Computed values

According to GAM, B2 GaRh (space group Pm-3m) (remark: doubtful: it includes the strain energy of another functional's geometry) has a heat of formation of -1.00 eV atom⁻¹. In the lab, GaRh (Pm-3m) shows a formation enthalpy of -0.759 eV per atom (give or take 0.024, by direct synthesis calorimetry).

At the LDA level, a (101) film of CoIn2 (about 8 Å thick, with Ir for the outermost Co) shows a work function Φ of 4.55 eV.

According to r²SCAN, cubic NiIrRa2O6 (space group Fm-3m) has a largest single-site spin moment (m_max) of 1.753 μ_B.

At the PBEsol level, tetragonal Sn6InRh4 (space group I-42m) (remark: without LO-TO splitting) shows a highest optical phonon frequency at Γ of 244 cm^-1.